First-principles data

1. (11-20)-oriented As1 Be1 K4 P1 surface (R3m), 14.2 Å film: DFT-LDA computed smallest direct gap 0.373 eV
2. ordered AlP₀.₅As₀.₅ (R3m), Pb_Al (next to 3 As and 1 P), under -1% of biaxial strain in the (0001) plane ({111} on the underlying cubic axes), 1 in 14: GGA-PBE (remark: doubtful: the moment doesn't fit the electron count, so bands are partly filled on this k-mesh) computed widest gap near the Fermi level 0.980 eV, computed gap between filled and empty levels 0.000 eV
3. alpha-cristobalite SiO2 (P41212), (001) surface, 6.9 Å film: DFT-LDA ionization potential 8.20 eV [experiment: SiO2 (amorphous): ionisation energy = 9.4 eV]
4. ordered Hf₀.₅Zr₀.₅SnS₄ (Pm): DFT-LDA hole mass (harmonic mean over directions) 0.553 m_e
5. (010)-oriented As1 La1 Te1 surface (Pnma), 4.1 Å film: PBEsol+D3 ionization potential 4.98 eV
6. Mg2 O3 Zn1 (P-3m1), Cd_Zn, 1 in 6: r²SCAN+D3(BJ)-ATM (remark: doubtful: it includes the strain energy of another functional's geometry) substitution energy 1.13 eV
7. ordered Ge₁.₅Si₁.₅N₄ (Cc), S_N (site 4 of 8), 1 in 16: r²SCAN (remark: doubtful: it includes the strain energy of another functional's geometry) substitution energy 4.81 eV
8. (100)-oriented Mo1 Si2 Ti1 surface (Imm2), 7.7 Å film: GGA-PBEsol density of states within about 0.2 eV of the Fermi level 0.604 states/eV per atom
9. (001)-oriented rock-salt lead(II) selenide surface (Fm-3m), 12.2 Å film: RPBE electron affinity 3.27 eV [experiment: PbSe (Fm-3m): electron affinity = 4.2 eV]
10. TiVSi4 (Amm2), (010) surface, 5.2 Å film: PW91 work function 4.54 eV
11. (010)-oriented Ga3 P1 Sb2 surface (Imm2), 6.3 Å film: GGA-PBEsol electron affinity 4.80 eV
12. C4 Nb3 Ta2 Ti3 (P3m1): optB88-vdW (remark: doubtful: the average over energy may be far from the value at the Fermi level itself, and can even change the other way) density of states within about 0.4 eV of the Fermi level 0.691 states/eV per atom
13. (010)-oriented Ge1 O4 Ti1 surface (Cmmm), 6.4 Å film: r²SCAN electron affinity 6.00 eV
14. zinc-blende cadmium sulphide: WC volume 24.5 Å³ per atom [experiment: volume = 24.81 Å³/atom (diffraction)]
15. Al2 In1 O6 Sc1 (R3): r²SCAN hole mass (harmonic mean over directions) 1.991 m_e
16. Sc2AlN3 (Immm): MACE-MPA-0 (machine-learned potential) energy of formation -1.63 eV per atom
17. Sn2Ge7Si7 (C2), neutral Ge vacancy (site 1 of 4), 32-atom cell, from the pure elements: PET-OMat-S (machine-learned potential) defect formation energy 2.66 eV
18. 2H-lanthanum dibromide, atomically thin sheet, 3 layers: PBE+D3(BJ) density of states within about 0.2 eV of the Fermi level 1.472 states/eV per atom
19. ordered Ga₀.₄Al₀.₆Sb (Cm): r²SCAN lattice constant a 7.551 Å, lattice constant b 4.360 Å, lattice constant c 17.96 Å, density 4.702 g/cm³, mean distance to the nearest neighbour 2.666 Å, β of the conventional cell 98.05 °
20. Ga3 In3 Se4 Te2 (Cm), atomically thin sheet, 1 layer: PBE+D3(BJ) (remark: doubtful) ionization potential 5.69 eV
21. N6 Sc5 Y1 (P-3m1), V_N⁰ (site 2 of 3), 36-atom cell, from the pure elements: r²SCAN defect formation energy 3.76 eV
22. (11-20)-oriented ordered HgSe₀.₄Te₀.₆ surface (R3m), 9.2 Å film: PBEsol+D3(BJ) computed smallest direct gap 0.628 eV
23. yttrium orthoaluminate (YAlO₃) (R-3c): GGA-PBEsol density 5.417 g/cm³, mean distance to the nearest neighbour 1.956 Å, lattice constant a 5.257 Å, lattice constant c 12.60 Å, mean distance from Y to its 3 nearest neighbours 2.230 Å [experiment: YAlO3 (orthorhombic perovskite, Pnma): density = 5.35 g/cm³]
24. Na3BN2 (P21/c), neutral B interstitial, 24-atom cell, from the pure elements: GGA-PBE defect formation energy 2.63 eV